Formula, Space group, Theory, Cell volume per atom [Å3/atom], expt.
Ta2NbVSe16, "I422, no. 97", SevenNet-l3i5 (machine-learned potential), 23.3, -
cubic BaNbO3, -, DFT-PBEsol, 13.6, volume = 13.18 Å³/atom (diffraction)
corundum-type Ga2O3, -, PET-MAD-S 1.6+D3(BJ) (machine-learned potential), 9.6, "Ga2O3 (C2/m): volume = 10.44 Å³/atom (273 K, diffraction)"
SiC3, "Cm, no. 8", DFT-r2SCAN, 8.5, -
Ba2MgInSi2, "Pmm2, no. 25", PET-MAD-S 1.6 (machine-learned potential), 30.6, -
Ru2AlGe, "P4/mmm, no. 123", DFT-r2SCAN, 13.3, -
Ge3Sn2SiN8, Pm, vdW-DF-C09, 13.6, -
CoPtAl2, "P21, no. 4", MACE-MPA-0 (machine-learned potential), 13.5, -
anti-NiAs-type NbN, -, DFT-PBEsol, 10.4, volume = 10.55 Å³/atom (diffraction)
L12 Ti3Al, -, MACE-MPA-0 (machine-learned potential), 16.6, "Ti3Al (P63/mmc): volume = 16.72 Å³/atom (300 K, diffraction)"
alpha-GeTe, R3m, MACE-MPA-0 (machine-learned potential), 28.6, GeTe (Fm-3m): volume = 26.81 Å³/atom (diffraction)
SrCdSnH2, "P3m1, no. 156", DFT-r2SCAN, 19.4, -
Heusler Ni2MnSn, "Fm-3m, no. 225", DFT-PBEsol, 13.2, volume = 13.85 Å³/atom (diffraction)
ordered Sc0.75Al0.25N, "Pm-3m, no. 221", DFT-PBE, 10.9, -
CoAs, Pnma, MACE-MPA-0 (machine-learned potential), 13.5, volume = 13.52 Å³/atom (diffraction)
D023 ZrAl3, -, PET-OMAD-S (machine-learned potential), 17.0, volume = 17.34 Å³/atom (diffraction)
FeCoNi2, "Pmm2, no. 25", DFT-PBE, 11.1, -
matlockite-type SrFCl, P4/nmm, DFT (LDA), 18.5, volume = 19.74 Å³/atom (diffraction)
ordered Cd0.5Mg0.25Zn0.25SnO3, "R3, no. 146", PBE+D3(BJ), 12.6, -
TaWSi4, "Cmmm, no. 65", DFT-PBEsol, 13.9, -
VPtSi, F-43m, PET-OMat-S (machine-learned potential), 16.5, -
cubic SrSnO3, "Pm-3m, no. 221", MACE-MPA-0 (machine-learned potential), 13.9, SrSnO3 (Pnma): volume = 13.07 Å³/atom (diffraction)
GeSi2O6, C2, PBE+D3, 12.8, -
chalcopyrite MgSnAs2, -, DFT-PBE, 28.6, -